Calculated properties

| crystal | symmetry | case | functional | remark | result | measured |
|---|---|---|---|---|---|---|
| orthorhombic ZnGeN2 | Pna21 | - | PBEsol | - | static dielectric constant κ 10.5 | - |
| tetragonal InN$_2$Y | P4/mmm, #123 | - | PET-MAD-S 1.6 (machine-learned potential) | - | volume per atom 13.7 Å³/atom | - |
| monoclinic Br$_2$H$_4$MnO$_2$ | C2/m, #12 | +3% uniaxial strain along [010], other dimensions held | HSE06 | not the ground state | highest spin moment of any atom 4.590 μ_B | - |
| zinc-blende HfN | - | - | RPBE | - | heat of formation -1.51 eV/atom | HfN (B1, Fm-3m): formation enthalpy = -88.2 kcal/mol (298 K) |
| orthorhombic Ag$_8$S | Immm, #71 | - | AM05 | - | density of states within about 0.2 eV of the Fermi energy 0.186 states/eV per atom | - |
| orthorhombic Ag$_2$I$_3$K | Cmcm, #63 | - | PBEsol | - | frequency of the lowest Γ-point optical mode (negative values denote imaginary frequencies) 21.07 1/cm | - |
| GeSiO4 | P2 | - | PBEsol | - | volume per atom 13.2 Å³/atom | - |
| Hf3SnSe8 | P-3m1 | on the lattice of Hf3SnS8 | PBE+D3(BJ) | - | density of states within about 0.4 eV of the Fermi energy 0.155 states/eV per atom | - |
| rhombohedral Sb$_2$Ti$_3$W$_3$ | R32, #155 | - | PET-MAD-S 1.6 (machine-learned potential) | - | volume per atom 16.7 Å³/atom | - |
| VTaO4 | I41md | -2% biaxial strain in the (001) plane | PBEsol | - | lattice parameter a 6.494 Å; cell length c 6.048 Å; crystallographic density D$_x$ 7.705 g cm⁻³; average nearest-neighbor distance 1.945 Å; min. V–1NN distance 1.924 Å; distance from vanadium to the furthest atom in its first coordination sphere 2.008 Å | - |
| SiO2 | Pna21 | +0.8% uniaxial strain along [001] | MACE-MPA-0 (machine-learned potential) | without LO-TO splitting | highest Γ-point phonon frequency 1159 1/cm | unstrained SiO2 (rutile (stishovite), P42/mnm): highest zone-centre phonon = 967 cm⁻¹ (Raman scattering) |
| orthorhombic GaGd | Cmcm, #63 | - | PBEsol | - | magnetic moment per atom 3.75 Bohr magnetons per atom | - |
| hexagonal B$_2$Mo | P6$_3$/mmc, #194 | +1.5% biaxial strain in the (11-20) plane | PET-OMat-S (machine-learned potential) | - | E(ε) − E(0) 8.636 meV per atom; direction-averaged in-plane stress σ$_{ip}$ (positive for tension) 9.438 GPa | - |
| hexagonal ordered Ga$_{0.5}$Al$_{0.5}$N | P-6m2, #187 | - | PBEsol | - | theoretical E$_{gap}$ 1.87 eV | - |
| cubic Cl$_8$Li$_6$Zn | Fm-3m, #225 | - | SevenNet-0 (machine-learned potential) | without LO-TO splitting | highest Γ-point phonon frequency 356 1/cm | - |
| tetragonal AlLa$_2$O$_6$Ru | P4/mmm, #123 | - | PBEsol | - | density of states within about 0.2 eV of the Fermi energy 0.354 states/eV per atom | - |